First-principles data

- Ti4C3N (space group Pm-3m, No. 221), using the Hf4C3N cell parameters: PET-OMAD-S (machine-learned potential) polycrystalline longitudinal sound velocity 7.539 km s⁻¹, aggregate shear-wave velocity V_S 4.737 km s⁻¹, Debye temperature from elastic constants 678.0 K
- ordered W0.25Mo0.75Te2 (space group Pm, No. 6), biaxial ε_∥ = +3%, (001) plane: rev-vdW-DF2 near-Fermi-level density of states (DOS, window half-width ≈ 0.4 eV) 0.381 states/eV per atom
- Al8C3N4 (space group R-3m), at 10 GPa: DFT-PBEsol a-axis lattice constant 3.162 angstrom, cell parameter along the c axis 54.53 angstrom, D_calc 3.248 g/cm3, mean nearest-neighbor separation 1.861 angstrom, distance from nitrogen to the closest atom in its first coordination shell 1.820 angstrom, longest N–X distance (X = first-shell neighbor) 1.941 angstrom [lab value: Al8C3N4 (R-3m) at ambient pressure: a = 3.211 Å, density 3.05 g/cm³]
- rock-salt InN (space group Fm-3m): MACE-MPA-0 (machine-learned potential) bulk modulus 170 GPa [lab value: bulk modulus 170 GPa (rocksalt)]
- Ti2TaNbCo8 (space group R3m, No. 160), uniaxial [11-20] strain of +4.5%, laterally clamped: DFT-r2SCAN near-Fermi-level density of states (DOS, window half-width ≈ 0.4 eV) 1.378 states/eV per atom
- rock-salt scandium monosulfide, biaxial ε_∥ = +3%, (111) plane: DFT-r2SCAN near-Fermi-level density of states (DOS, window half-width ≈ 0.2 eV) 0.519 states/eV per atom, ⟨v_F⟩ 7.198 10⁵ m/s, energy difference ΔE with respect to the unstrained lattice 14.57 meV per atom, mean in-plane normal stress in the tension-positive convention 4.513 GPa
- ZrNb3Si2Ge2 (space group Pmm2), +1.6% biaxial strain in the (001) plane: DFT-PBEsol near-Fermi-level density of states (DOS, window half-width ≈ 0.2 eV) 0.551 states/eV per atom, mean in-plane normal stress in the tension-positive convention 5.245 GPa
- NaLiCu2O4 (space group P-1), +1.5% biaxial strain in the (010) plane: DFT-PBE (remark: doubtful) computed minimum direct band gap 0.714 eV
- AgInAu2Sn (space group P3m1, No. 156), biaxial ε_∥ = -1.2%, (10-10) plane: DFT-PBE (remark: doubtful) energy difference ΔE with respect to the unstrained lattice 0.220 meV per atom
- ordered Ta0.5Nb0.5N (space group Pmm2, No. 25), (010) biaxial strain, ε_∥ = +2%, ε_⊥ = 0: DFT-PBE mean in-plane normal stress in the tension-positive convention 15.01 GPa
- SnGe2N4 (space group R3m, No. 160), under +3.6% shear between [1-100] and [11-20]: DFT-PBEsol computed band gap 0.92 eV
- TaWC2 (space group P4/mmm, No. 123), biaxial ε_∥ = -1.5%, (001) plane: DFT-PBEsol a-axis lattice constant 3.056 angstrom, cell parameter along the c axis 4.427 angstrom, D_calc 15.62 g/cm3, mean nearest-neighbor separation 2.161 angstrom, distance from tantalum to the closest atom in its first coordination shell 2.161 angstrom, longest Ta–X distance (X = first-shell neighbor) 2.214 angstrom
- PbSiGe2 (space group P3m1, No. 156): PET-OMAD-S (machine-learned potential) lowest zone-center optical phonon frequency (negative if imaginary) 18.27 cm-1
- Heusler TiCo2Sn (space group Fm-3m, No. 225): DFT-PBE a-axis lattice constant 6.089 angstrom, D_calc 8.370 g/cm3, mean nearest-neighbor separation 2.637 angstrom [lab value: a = 6.073 Å (298 K), density 8.49 g/cm³ (AlCu2Mn type, X-ray density)]
- B1 zinc oxide: vdW-DF cell volume per atom 10.5 Å³ per atom [lab value: ZnO (P63mc): volume 11.90 Å³/atom (293 K, diffraction)]
- La2FeZrS6 (space group Fm-3m): MACE-MPA-0 (machine-learned potential) cell volume per atom 21.6 Å³ per atom
- ordered Ge0.25Si0.75 (space group P3m1, No. 156): GW (G₀W₀@PBE) computed minimum direct band gap 1.230 eV
- BaPb3Al2Ta2O12 (space group I4mm, No. 107): SevenNet-0 (machine-learned potential) formation enthalpy -2.42 eV/atom
- rutile TiO2 (space group P42/mnm), -3% biaxial strain in the (100) plane: PET-MAD-S 1.6 (machine-learned potential) cell volume per atom 10.1 Å³ per atom [lab value: unstrained TiO2 (P42/mnm): volume 10.41 Å³/atom (diffraction)]
- VCuCl2F (space group C2/m), at 6 GPa: DFT-PBEsol (remark: doubtful: it relaxed to a cell whose proportions differ from the given one's by over 8%) largest atomic spin magnetic moment 2.240 Bohr magnetons
- Zr3Cl4F2, sheet, +1.5% uniaxial strain in its plane, at right angles to a shortest lattice vector: HSE06@PBE electron affinity 2.46 eV
- Zr4PtSi3 (space group Pm): DFT-PBE cell volume per atom 18.5 Å³ per atom
- CdZn2S3 (space group P3m1, No. 156), uniaxial [1-100] strain of -1.2%: RPBE hole conductivity effective mass (directional harmonic mean) 0.546 m0
- PtAgCuAl (space group Pmmm), at 9 GPa: DFT-PBEsol longest Cu–X distance (X = first-shell neighbor) 2.775 angstrom, volumetric strain -4.633 %
- GaSn3 (space group Fm-3m), on the lattice of GaPb3: WC computed band gap 0.00 eV
- Mg2CdZnO4 (space group P4/mmm): DFT-r2SCAN average electron effective mass 0.24 m0
- Hf2ZrO6 (space group P-3m1, No. 164): DFT-PBEsol computed minimum direct band gap 3.663 eV
- In3GaSe4 (space group P3m1), -0.5% uniaxial strain along [0001]: DFT (LDA) cell volume per atom 27.1 Å³ per atom
- MoN (space group P63/mmc): PET-OMat-S (machine-learned potential) bulk modulus 356 GPa [lab value: MoN (P63mc): bulk modulus 345 GPa (powder, synchrotron X-ray diffraction in a diamond anvil cell)]
- wurtzite boron nitride: PET-MAD-S 1.6 (machine-learned potential) bulk modulus 364 GPa [lab value: bulk modulus 400 GPa (wurtzite, 300 K)]
- CuZn2O3 (space group R3, No. 146), external pressure of 5 GPa: DFT-PBEsol a-axis lattice constant 5.490 angstrom, cell parameter along the c axis 15.59 angstrom, D_calc 5.931 g/cm3, mean nearest-neighbor separation 1.933 angstrom, mean distance between the copper site and the 4 closest atoms 1.939 angstrom
- CsRbScTlCl6 (space group F-43m, No. 216): DFT-PBEsol cell volume per atom 32.3 Å³ per atom